Simulation summary

Pb3 S2 Se1 (P-3m1, no. 164) was studied in PET-MAD-S 1.6 (machine-learned potential), where its atomic volume equals 27.7 A^3/atom. alpha-HgI2 (P42/nmc) was studied in MACE-MPA-0+D3(BJ) (machine-learned potential), where its atomic volume equals 40.5 A^3/atom. When it is measured, the volume is 39.46 Å³/atom (diffraction).